Formula  Space group  System  Theory  Volume [Å³ per atom]  experiment
Ag2ScGaS4 (silver scandium gallium sulfide)  I-42m  -  HSE06  23.0  -
AsSF  P21  -  rVV10  19.5  -
Rb2PbSe2 (rubidium lead selenide)  Ibam  -  PET-OMAD-S (machine-learned potential)  38.8  -
HfTaW6S12Se4  Imm2  P = 0.5 GPa  rVV10  19.6  -
Ca3Hg2As4  C2/m  -  LDA  21.9  -
BaSr3Au4Si4 (barium strontium gold silicide)  C2/m  -  PBEsol  24.6  -
C6H6N4O2  P-1  -  rVV10  9.1  volume = 9.31 Å³/atom (153 K, diffraction)
intermetallic Ta4Rh  I4/m  -3% (001) biaxial strain  r2SCAN  16.7  -
LaLuO3  P3m1  +1.5% uniaxial strain along [11-20]  r2SCAN  14.7  -
Ba2HfGeO6  P4/mmm  -  r2SCAN  13.3  -
Al7Sb5As2  R3m  P = 4.5 GPa  PBEsol  25.7  -
intermetallic AuNiIn2  P3m1  -  PBEsol  18.9  -